Simulation summary

Within rMS-RPBEl, NbZn2Ga (P4/mmm, No. 123) is found to have a DOS near E_F (about ±0.4 eV) of 0.224 states/eV per atom.
Pd5Al3 (Pbam, No. 55) was studied in vdW-DF3-opt1, where its DOS near E_F (about ±0.4 eV) equals 0.334 states/eV per atom.
Ga4N3As (Pmn21) was studied in LDA (remark: doubtful), where its DOS near E_F (about ±0.4 eV) equals 0.114 states/eV per atom.
Within r²SCAN, a Ru-for-Ir substitution in IrPt2 (P-3m1, No. 164) (substituted fraction x = 1/9) is found to have a DOS near E_F (about ±0.4 eV) of 1.315 states/eV per atom.
Ti substituting for Mo in MoCoNi2Si5 (I-4m2) (1 in 5) was studied in r²SCAN, where its DOS near E_F (about ±0.4 eV) equals 0.373 states/eV per atom.
When KRuO4 (I41/a) is measured, the ordered moment is 0.57 μB (for Ru, estimated from a single weak magnetic reflection, at 3.5 K, by neutron diffraction, on a powder). Within HSE, KRuO4 (I41/a) is found to have a DOS near E_F (about ±0.4 eV) of 0.006 states/eV per atom and a largest atomic spin magnetic moment of 0.446 μ_B.
A neutral vanadium interstitial in W2TiVO8 (Pmm2, No. 25) (24-atom simulation cell) was studied in WC, where its DOS near E_F (about ±0.4 eV) equals 0.567 states/eV per atom, its near-E_F spin polarization equals 28.32 %, its net μ_spin per cell equals 7.947 μ_B and its largest atomic spin magnetic moment equals 2.559 μ_B.
A vanadium-for-Ta substitution in L21 TaCo2Al (substituted fraction x = 1/8) was studied in LDA, where its DOS near E_F (about ±0.4 eV) equals 0.790 states/eV per atom, its near-E_F spin polarization equals -1.56 %, its net μ_spin per cell equals 12.79 μ_B and its largest atomic spin magnetic moment equals 0.787 μ_B.
Mg2LaCo9 (R-3m, No. 166) was studied in HSE, where its DOS near E_F (about ±0.4 eV) equals 0.463 states/eV per atom, its near-E_F spin polarization equals -39.22 % and its largest atomic spin magnetic moment equals 1.990 μ_B.
Within r2SCAN+SOC, a neutral Rh vacancy (next to 10 Mg) in Mg9LaRh3 (P-1, No. 2) (26-atom simulation cell) is found to have a DOS near E_F (about ±0.4 eV) of 0.596 states/eV per atom.
Within HSE, Ge substituting for Al in NbCo3Ni3Al (Amm2) (1 in 4) (remark: doubtful: the cell isn't fully relaxed) is found to have a DOS near E_F (about ±0.4 eV) of 0.341 states/eV per atom, a near-E_F spin polarization of -18.53 %, a net μ_spin per cell of 19.72 μ_B and a largest atomic spin magnetic moment of 1.970 μ_B.
Within LDA, Hf3ZrCo2 (Pmc21) is found to have a DOS near E_F (about ±0.4 eV) of 0.790 states/eV per atom.
NbB4 (C2/m, No. 12) was studied in rSCAN, where its DOS near E_F (about ±0.4 eV) equals 0.285 states/eV per atom.
Within N12, PVS4 (P-1, No. 2) is found to have a DOS near E_F (about ±0.4 eV) of 0.395 states/eV per atom and a largest atomic spin magnetic moment of 1.068 μ_B.
Within HSE12, MgGa2 (I4/mmm) is found to have a DOS near E_F (about ±0.4 eV) of 0.335 states/eV per atom.
Cr4Ga (I4/m, No. 87) was studied in r²SCAN (remark: doubtful: the average over energy may be far from the value at the Fermi level itself, and can even change the other way), where its DOS near E_F (about ±0.4 eV) equals 0.632 states/eV per atom.
Within r²SCAN, neutral B in an interstitial position in WMo2Ru5 (Fmm2, No. 42) (32-atom simulation cell) is found to have a DOS near E_F (about ±0.4 eV) of 0.737 states/eV per atom.
Within AM05, ordered Sn0.4Ge0.6 (C2/m, No. 12) is found to have a DOS near E_F (about ±0.4 eV) of 0.117 states/eV per atom.
Within r²SCAN, a neutral Fe vacancy in FePt6Cu (Fm-3m, No. 225) (32-atom simulation cell) (remark: not the ground state) is found to have a DOS near E_F (about ±0.4 eV) of 0.844 states/eV per atom, a near-E_F spin polarization of -8.99 % and a largest atomic spin magnetic moment of 3.543 μ_B.
A Ga-for-W substitution in hP12-WB2 (substituted fraction x = 1/16) was studied in GGA-PBEsol, where its DOS near E_F (about ±0.4 eV) equals 0.273 states/eV per atom.
Within r²SCAN, La3Pt2NiIn3 (P31m, No. 157) is found to have a DOS near E_F (about ±0.4 eV) of 0.644 states/eV per atom.
Ag2RhCl6 (R-3) was studied in LDA, where its DOS near E_F (about ±0.4 eV) equals 0.874 states/eV per atom.
Within HSE, a neutral vanadium vacancy in TaVMoRu (P4mm, No. 99) (32-atom simulation cell) is found to have a DOS near E_F (about ±0.4 eV) of 0.428 states/eV per atom.
Within r²SCAN, a Sr-for-Ba substitution in BaTiBi3 (P6_3/mmc, No. 194) (substituted fraction x = 1/6) is found to have a DOS near E_F (about ±0.4 eV) of 0.585 states/eV per atom.
Within LDA, TiCo2Se3 (P2_1/m, No. 11) is found to have a DOS near E_F (about ±0.4 eV) of 0.776 states/eV per atom, a near-E_F spin polarization of -59.54 % and a largest atomic spin magnetic moment of 1.624 μ_B.
Within HSE03, S substituting for N in Nb2CN (Cmc21) (1 in 8) is found to have a DOS near E_F (about ±0.4 eV) of 0.424 states/eV per atom.
A neutral Sn vacancy in ZrCu2Sn (P6_3/mmc, No. 194) (32-atom simulation cell) was studied in HISS, where its DOS near E_F (about ±0.4 eV) equals 0.219 states/eV per atom.
Mg2RuIrZn2 (Pm) was studied in SOGGA, where its DOS near E_F (about ±0.4 eV) equals 0.568 states/eV per atom, its near-E_F spin polarization equals -9.82 % and its largest atomic spin magnetic moment equals 0.480 μ_B.
A Mn-for-Co substitution (6-fold site) in inverse spinel NiCo2O4 (Imma, No. 74) (substituted fraction x = 1/8) was studied in GGA-PBEsol (remark: doubtful), where its DOS near E_F (about ±0.4 eV) equals 0.489 states/eV per atom, its near-E_F spin polarization equals -73.35 %, its net μ_spin per cell equals 10 μ_B and its largest atomic spin magnetic moment equals 2.439 μ_B.
A neutral In interstitial in Y6In2CO (Fm-3m, No. 225) (30-atom simulation cell) was studied in MS1, where its DOS near E_F (about ±0.4 eV) equals 0.476 states/eV per atom.
Within r2SCAN+SOC, a neutral Ru vacancy in LaRu2SiAs (I4mm, No. 107) (25-atom simulation cell) is found to have a DOS near E_F (about ±0.4 eV) of 0.469 states/eV per atom.
Within r2SCAN+SOC, a Bi-for-Sb substitution in Ca2Au2PSb (P3m1, No. 156) (substituted fraction x = 1/9) (remark: doubtful) is found to have a DOS near E_F (about ±0.4 eV) of 0.232 states/eV per atom.